First-principles data

β-Si3N4 in #176 (applied [1-100]–[11-20] shear of +3%) was studied in DFT-LDA, where its computed smallest direct gap equals 4.244 eV. Experiment gives unstrained Si3N4 (c (cubic), Fd-3m) a band gap of 4.8 eV. ScInAlN3 in #156 was studied in MS2, where its hole mass (harmonic mean over directions) equals 0.700 m_e. SnSi3C2Ge2 in Amm2 (at 3 GPa) was studied in DFT (PBEsol), where its longest distance from Si to its first shell of neighbours equals 2.016 Å and its change in volume equals -2.686 %. Hf2N2O in #12 was studied in DFT (PBEsol), where its energy relative to the C2/c structure equals -14.49 meV/atom. YNbC2 in R-3m was studied in DFT (PBEsol), where its formation energy equals -0.51 eV per atom. ZrSnS3Se in #156 was studied in GLLB-SC, where its computed band gap equals 1.10 eV. Within DFT (PBE), CdSnSi2O7 in #5 is found to have a hole mass (harmonic mean over directions) of 1.918 m_e. Hg6S5Se in #156 was studied in PET-MAD-S 1.6 (machine-learned potential), where its lowest optical phonon at the zone centre (negative if imaginary) equals 15.96 cm⁻¹. Within PET-OMat-S+D3(BJ) (machine-learned potential), InP in R-3m is found to have a shear modulus (Hill average) of 29.56 GPa, a Young's modulus (Hill average) of 75.90 GPa, an elastic constant C11 of 98.33 GPa, an elastic constant C12 of 39.31 GPa, an elastic constant C13 of 30.22 GPa and an elastic constant C33 of 132.6 GPa. As measured, InP (F-43m) has a shear modulus of 34.3 GPa (isotropic average of measured elastic constants) and a Young's modulus of 89 GPa. Within DFT (PBE), Ni5AgIn6 in #47 is found to have a volume of 18.5 Å³ per atom. Within rev-vdW-DF2, PbS in #63 is found to have a lattice constant a of 4.137 Å, a lattice constant b of 11.72 Å, a lattice constant c of 4.290 Å, a density of 7.640 g/cm³ and a mean distance to the nearest neighbour of 2.712 Å. In the lab, PbS (cubic, Fm-3m) shows a density of 7.61 g/cm³. Pt was studied in DFT (r2SCAN), where its lattice constant a equals 3.944 Å, its density equals 21.12 g/cm³, its mean distance to the nearest neighbour equals 2.789 Å, its shortest distance from Pt to its first shell of neighbours equals 2.789 Å and its longest distance from Pt to its first shell of neighbours equals 2.789 Å. Experiment gives it a = 3.92 Å (cubic) and a density of 21.45 g/cm³ (native platinum). Within PBE+D3, Al3P2As in #44 is found to have a hole mass (harmonic mean over directions) of 0.313 m_e. Within DFT (PBEsol), ordered Mn3Si0.5Sn0.5C in #123 is found to have a density of 7.722 g/cm³, a mean distance to the nearest neighbour of 2.037 Å, a lattice constant a of 5.349 Å, a lattice constant c of 3.762 Å and a mean distance from the Si site to its 12 nearest neighbours of 2.627 Å. Within DFT (PBE), an isolated sheet of RuBr3 is found to have a work function of 5.45 eV. An isolated sheet of MoSSe (biaxial strain ε∥ = +3%) was studied in Stillinger-Weber (force field), where its lowest optical phonon at the zone centre (negative if imaginary) equals 200.6 cm⁻¹. YSc2N3 in #71 (under 8 GPa pressure) was studied in DFT (PBE), where its longest distance from Y to its first shell of neighbours equals 2.357 Å and its change in volume equals -3.989 %. Within DFT (PBEsol), Hf3GeO8 in #65 (under 6 GPa pressure) is found to have an electron effective mass of 0.73 electron masses. Within DFT (PBEsol), double perovskite Ba2NdNbO6 is found to have a computed band gap of 0.54 eV. As measured, Ba2NdNbO6 (C2/m) has a band gap of 3.9 eV (nanostructure, UV-visible absorption). ordered Si1.5Ge0.5C in #156 (under 1 GPa pressure) was studied in GFN1-xTB (tight binding), where its volume equals 15.0 Å³ per atom. YZn3CoO6 in #160 was studied in PBE+U, where its formation energy equals -2.14 eV per atom. Rb4Si2GeCS2 in Cm was studied in HSE06@PBE, where its computed smallest direct gap equals 1.676 eV. Within rev-vdW-DF2, GeSb2Te4 in #160 is found to have a volume of 31.2 Å³ per atom. Within DFT (r2SCAN), DyZnPO in #166 is found to have a magnetic moment of 1.23 μB per atom.